Calculated properties

Compound & Space group & Case & Method & Remark & Result & experiment \\
\hline
Mn3La4Sb8 & P-4m2 & - & PBE & - & cell length a 4.411 angstrom; lattice parameter c 21.23 angstrom & - \\
Mg2SiO4 & P-3m1 & -1.5% biaxial strain in the (10-10) plane & LDA & - & calculated VBM–CBM gap 4.7 eV & unstrained Mg2SiO4 (forsterite, Pnma): band gap 8.7 eV (300 K, normal-incidence specular reflectance) \\
In3GaO6 & R-3 & R-3 order with 50% unlike pairs & WC & doubtful: it includes the strain energy of another functional's geometry & enthalpy of formation -1.7 eV atom⁻¹ & - \\
rock-salt HfN & Fm-3m & - & LDA & - & V/N 11 A^3/atom & volume 11.53 Å³/atom (diffraction) \\
C14 Laves phase Co2Ta & - & - & PBE & - & V/N 13 A^3/atom & Co2Ta (Fd-3m): volume 12.59 Å³/atom (diffraction) \\
ordered Ga0.25In0.75N & Pm & +2% biaxial strain in the (001) plane & PBE & - & V/N 15 A^3/atom & - \\
Ga6TiNb & C2/m & - & PBEsol & - & DOS near EF (about ±0.2 eV) 0.270 states/eV per atom & - \\
InGaSb2 & P3m1 & - & PBEsol & - & cell length a 4.454 angstrom; lattice parameter c 7.351 angstrom; volumetric mass density 5.628 g cm⁻³; mean NN distance 2.698 angstrom; minimum first-shell coordination distance d_min of Sb 2.658 angstrom; maximum first-shell Sb–neighbour separation r_max 2.822 angstrom & - \\
AlFe3H & Pm-3m & spins ferromagnetic & SCAN & doubtful: it includes the strain energy of another functional's geometry & enthalpy of formation -0.2 eV atom⁻¹ & - \\
Hf2MoNbN4 & P-6m2 & - & PBEsol & - & enthalpy of formation -1.3 eV atom⁻¹ & - \\
hexagonal close-packed La & - & - & PBEsol & - & frequency of the lowest Γ-point optical mode (negative values denote imaginary frequencies) 32.61 cm-1 & - \\
Sc3HfN4 & Pm-3m & +1.5% uniaxial strain along [001] & PBE & - & calculated VBM–CBM gap 0.0 eV & - \\
TiSi & Cmmm & -3.6% uniaxial strain along [001] & PBE & without LO-TO splitting & highest optical phonon frequency at Γ 373 cm-1 & - \\
InGa5As2Sb4 & P3m1 & - & PBEsol & - & enthalpy of formation -0.2 eV atom⁻¹ & - \\
ordered GeS0.5Se0.5 & P21/m & +2.4% biaxial strain in the (001) plane & PW91 & - & calculated minimum direct band gap 1.119 eV & unstrained GeS0.5Se0.5 (alloy, Pnma): smallest direct gap 1.38 eV (polarised absorption and photoreflectance) \\
RbSr2AsI2 & P-6m2 & - & PET-OMAD-S (machine-learned potential) & - & frequency of the lowest Γ-point optical mode (negative values denote imaginary frequencies) 45.70 cm-1 & - \\
WMo3S5Se3 & P3m1 & - & GFN1-xTB (tight binding) & doubtful: it relaxed to a cell whose proportions differ from the given one's by over 8% & V/N 18 A^3/atom & - \\
Al5Co2 & P63/mmc & +2.4% biaxial strain in the (0001) plane & WC & - & DOS near EF (about ±0.4 eV) 0.303 states/eV per atom & - \\
K2Hg3Ge2S8 & C2 & - & r²SCAN+D3(BJ) & - & effective mass of electrons 0.39 mₑ & - \\
ordered MnSe0.25Te0.75 & Pmm2 & - & rev-vdW-DF2 & - & calculated VBM–CBM gap 0.3 eV & - \\
V6Na3N11 & P4bm & - & r²SCAN+D3(BJ) & - & V/N 14 A^3/atom & - \\
InI & Pm-3m & - & PBE & - & volumetric mass density 5.292 g cm⁻³; mean NN distance 3.666 angstrom; cell length a 4.233 angstrom; average nearest-neighbor distance at the 8-coordinate In site 3.666 angstrom & InI (Cmcm): density 5.3 g/cm³ \\
ordered Ta0.6Nb0.4C & C2/m & - & r2SCAN & - & minimum first-shell coordination distance d_min of C 2.213 angstrom; maximum first-shell C–neighbour separation r_max 2.263 angstrom & - \\
cubic double perovskite BiBa2SbO6 & - & - & HSE06@PBE & - & calculated minimum direct band gap 3.972 eV & - \\
ZnIn2Te4 & I-4 & at 6 GPa & PBE+D3(BJ) & - & calculated VBM–CBM gap 0.6 eV & ZnIn2Te4 (I-4) at ambient pressure: band gap 1.4 eV (roughly, a direct gap, at an unstated temperature, by optical absorption) \\
WVCO & R3m & - & r²SCAN+rVV10 & - & DOS near EF (about ±0.2 eV) 0.439 states/eV per atom; avg. Fermi velocity vF 4.516 10⁵ m/s & - \\
SnGeO2 & P4/nmm & +0.8% biaxial strain in the (001) plane & rev-vdW-DF2 & - & ΔE vs. the undeformed cell 1.014 meV per atom; ⟨σ∥⟩ (tension positive) 1.472 GPa & - \\
TiV3O8 & Cm & - & LDA & - & net magnetic moment μ 0.2 μB/atom & - \\
ordered PbTe0.5S0.5 & Ima2 & - & PBEsol & - & volumetric mass density 8.233 g cm⁻³; mean NN distance 2.969 angstrom; cell length a 7.545 angstrom; lattice constant b 7.545 angstrom; lattice parameter c 8.136 angstrom; average nearest-neighbor distance at the 2-coordinate Pb site 2.859 angstrom & - \\
ordered Sc0.5Ga0.5N & P4/mmm & - & PBEsol & doubtful & C44 150.5 GPa; Poisson's ratio (Voigt–Reuss–Hill average) 0.225; longitudinal sound speed in the polycrystalline material 8.328 km s⁻¹; transverse wave speed cT in a polycrystalline solid 4.962 km s⁻¹; Debye temperature from elastic constants 747.4 K & - \\
SnSi2O6 & C2/c & - & PBEsol & - & effective mass of electrons 0.47 mₑ & - \\
fcc Ag & - & at 6 GPa & PBEsol & - & DOS near EF (about ±0.2 eV) 0.255 states/eV per atom; avg. Fermi velocity vF 14.38 10⁵ m/s; Drude ħω_p (rms average over x, y and z) 9.380 eV; bulk resistivity × MFP, directional mean 8.134 10⁻¹⁶ Ω m² & Ag (Fm-3m) at ambient pressure: plasma energy 9.2 eV (Drude plasma energy) \\